Task: estimate the HSE06 hybrid DFT result for Al$_{2}$O$_{3}$ (space group P6$_{3}$/mmc).
Answer: calculated widest gap near the Fermi level 6.239 eV and calculated gap between filled and empty levels 6.239 eV
Measurements on Al2O3 (R-3c) find a band gap of 8.8 eV.

Q: What does HSE06 hybrid DFT give for a S substitutional on N (site 1 of 4) in HfTi$_{5}$N$_{4}$O$_{6}$ (space group Cm) (1 in 12)?
A: The calculated widest gap near the Fermi level is 2.574 eV and the calculated gap between filled and empty levels is 0.000 eV.